Simulation summary

Q: What does DFT-PBEsol give for MgZr3 (space group Pmm2)?
A: The incompressibility is 81 GPa.

Q: What does SevenNet-l3i5 (machine-learned potential) give for BeMg4S3Te2 (space group R3m)?
A: The wavenumber of the lowest-lying optical phonon at the Brillouin zone centre (negative if imaginary) is -98.30 1/cm.

Q: What does LAK give for Pt3Se4S4 (space group R3)?
A: The calculated energy gap is 0.00 eV.

Q: What does DFT-PBEsol give for Sr4ZnIn (space group P4/mmm)?
A: The single-crystal elastic constant C33 is 29.40 GPa, the single-crystal elastic constant C44 is 14.67 GPa, the direction-averaged ωp is 3.284 eV, the intraband plasma frequency ωp (E ∥ ab) is 3.431 eV, the free-carrier plasma energy in the c direction is 2.969 eV and the directionally averaged resistivity–mean free path product is 23.43 10⁻¹⁶ Ω m².

Q: What does DFT-HSE06 give for Na2LiTaS4 (space group P-42m) (-2% uniaxial deformation along [100])?
A: The calculated direct gap Eg,dir is 4.309 eV, the E_strained − E_unstrained is 1.195 meV/atom and the uniaxial normal stress (compression negative) is -0.534 GPa.

Q: What does DFT-PBEsol give for Ca4PCl5 (space group C2/m)?
A: The average electron effective mass is 0.54 m0.

Q: What does DFT-r2SCAN give for Cd3Zn3SeTe5 (space group P3m1) (+2% uniaxial deformation along [0001]) (remark: without LO-TO splitting)?
A: The highest-frequency Γ mode without LO–TO splitting is 212 1/cm.

Q: What does PET-OMat-S (machine-learned potential) give for Ti3Pt2Si (space group P4/mmm)?
A: The average volume per atom is 15.2 Å3/atom.

Q: What does DFT-r2SCAN give for Cd8S3SeTe4 (space group P3m1)?
A: The hole effective mass (harmonic mean over directions) is 0.257 m0.

Task: estimate the DFT-r2SCAN result for Mg2NbPd3 (space group P4/mmm) ((100) biaxial strain, ε∥ = +2%, ε⊥ = 0).
Answer: wavenumber of the lowest-lying optical phonon at the Brillouin zone centre (negative if imaginary) 76.26 1/cm

Q: What does HSE12s give for Ta2NbSn3Se6 (space group P-62m)?
A: The highest Γ-point phonon frequency of the simulation cell is 315.5 1/cm.

Task: estimate the optB88-vdW result for WFe2Ni (space group P4/mmm).
Answer: magnetic moment 0.44 μB/atom

Task: estimate the r2SCAN+D3(BJ)-ATM result for Sc4Au3Cd (space group R-3m) (under 3 GPa pressure).
Answer: average volume per atom 19.2 Å3/atom

Task: estimate the WC result for iridium diboride (space group Pmmn).
Answer: calculated energy gap 0.00 eV

Q: What does DFT-PBEsol give for Sc6Li2CdGa3 (space group Immm)?
A: The average volume per atom is 19.0 Å3/atom.

Task: estimate the HSEsol result for TaNi2Si2 (space group I4/mmm).
Answer: DOS near EF (about ±0.2 eV) 0.257 states/eV per atom

In the lab, MgSiO3 (enstatite, Pbca) shows a density of 3.2 g/cm³ (298 K).
Task: estimate the DFT-r2SCAN result for magnesium metasilicate (space group R3c).
Answer: crystallographic density Dx 3.991 g/cm3, ⟨dNN⟩ 1.804 Å, unit-cell edge length a 4.825 Å, unit-cell parameter c 12.43 Å and mean distance between the silicon site and the 6 closest atoms 1.808 Å

Q: What does DFT-PBEsol give for IrNi2InC (space group P4/mmm)?
A: The average volume per atom is 12.2 Å3/atom.

Task: estimate the vdW-DF-C09 result for LaGa3 (space group Pmmn) (remark: doubtful: it includes the strain energy of another functional's geometry).
Answer: E_form -0.56 eV/atom

Q: What does DFT (LDA) give for BaCaCd2Ag2 (space group P-3m1) (at the lattice parameters of BaCaAu2Ag2)?
A: The DOS near EF (about ±0.2 eV) is 0.588 states/eV per atom.

Q: What does rVV10 give for V3S2 (space group I4/mmm) (under 3 GPa pressure)?
A: The DOS near EF (about ±0.2 eV) is 0.712 states/eV per atom.

Q: What does DFT-HSE06 give for Ti4IrPd (space group P4/mmm)?
A: The average volume per atom is 15.5 Å3/atom.

Q: What does optPBE-vdW give for AsScSeTe2 (space group R-3m)?
A: The E_form is -0.71 eV/atom.

Task: estimate the DD-RSH-CAM result for SrLa2Te2F4 (space group I4/mmm).
Answer: calculated direct gap Eg,dir 1.799 eV

Q: What does r2SCAN+D3(BJ) give for LaHBrI (space group R3m) (at 1.5 GPa)?
A: The wavenumber of the lowest-lying optical phonon at the Brillouin zone centre (negative if imaginary) is 86.37 1/cm.

Q: What does DD-PBE0 give for ordered SrI0.5Br1.5 (space group P-4m2)?
A: The calculated energy gap is 5.83 eV.

Q: What does LAK give for Ag2CdGeTe2Se2 (space group C2) (remark: doubtful: it includes the strain energy of another functional's geometry)?
A: The E_form is -0.32 eV/atom.

Task: estimate the DFT-r2SCAN result for TiRu2RhAl2 (space group Cmmm).
Answer: average volume per atom 13.6 Å3/atom

Q: What does DFT-PBEsol give for LaPdAsF (space group P4/nmm)?
A: The E_form is -2.02 eV/atom.

Measurements on KCuTe (P63/mmc) find a volume of 28.57 Å³/atom (diffraction).
Task: estimate the rev-vdW-DF2 result for KCuTe (space group P63/mmc).
Answer: average volume per atom 28.9 Å3/atom

Task: estimate the PET-MAD-S 1.6 (machine-learned potential) result for V5Mg (space group Cmmm) (at the lattice parameters of V5Al).
Answer: wavenumber of the lowest-lying optical phonon at the Brillouin zone centre (negative if imaginary) 81.58 1/cm

Task: estimate the WC result for Ba4RhAsBr2 (space group P2/m).
Answer: average electron effective mass 0.40 m0